{"formula": "tungsten trioxide", "sg": "I41md", "xc": "HSE06", "calculated VBM–CBM gap [eV]": 4.5, "measured": "WO3 (γ, monoclinic I): band gap = 2.6 eV (298 K)"}
{"formula": "Bi2SeS2", "sg": "P-3m1", "xc": "r2SCAN", "calculated VBM–CBM gap [eV]": 1.3}
{"formula": "GaSbO4", "sg": "Cmmm", "case": "start: r²SCAN", "xc": "GW (G₀W₀@r2SCAN)", "calculated VBM–CBM gap [eV]": 3.6}
{"formula": "lithium monoarsenide", "sg": "P212121", "xc": "r2SCAN", "calculated VBM–CBM gap [eV]": 1.0}
{"formula": "K3AlAs2O6", "sg": "P-3m1", "xc": "r2SCAN", "calculated VBM–CBM gap [eV]": 3.7}
{"formula": "YInS2", "sg": "R-3m", "xc": "HSE06", "calculated VBM–CBM gap [eV]": 1.5}
{"formula": "Tl2Mo2O7", "sg": "P-1", "xc": "G0W0 with spin-orbit coupling", "calculated VBM–CBM gap [eV]": 5.0}
{"formula": "Nb2Pd3Se8", "sg": "Pbam", "xc": "HSE06", "calculated VBM–CBM gap [eV]": 1.0}
{"formula": "LaAgTiO4", "sg": "P4/nmm", "xc": "HSE06", "calculated VBM–CBM gap [eV]": 3.1}
{"formula": "Cs2HgF4", "sg": "I4/mmm", "xc": "DD-r2SCANH with spin-orbit coupling", "calculated VBM–CBM gap [eV]": 6.2}
{"formula": "Zn2Ti3O8", "sg": "C2/m", "xc": "r2SCAN", "calculated VBM–CBM gap [eV]": 2.7}
{"formula": "bismuth phosphate", "sg": "I41/amd", "xc": "G0W0 with spin-orbit coupling", "calculated VBM–CBM gap [eV]": 5.8, "measured": "BiPO4 (phase not stated): optical gap = 4.2 eV (Tauc-type extrapolation, hydrothermal powder, UV-Vis diffuse reflectance)"}
{"formula": "CsPtAg", "sg": "P-6m2", "xc": "HSE06", "calculated VBM–CBM gap [eV]": 0.6}
{"formula": "Ca2La2O(BO3)2F2", "sg": "P-62m", "xc": "r2SCAN", "calculated VBM–CBM gap [eV]": 5.7}
{"formula": "magnesium chloride", "sg": "P42/mnm", "xc": "HSE06", "calculated VBM–CBM gap [eV]": 6.1, "measured": "MgCl2 (R-3m): band gap = 7.5 eV (estimated from Cl K X-ray emission and absorption spectra)"}
{"formula": "CaZnN", "sg": "P4/nmm", "xc": "r2SCAN+rVV10", "calculated VBM–CBM gap [eV]": 0.0}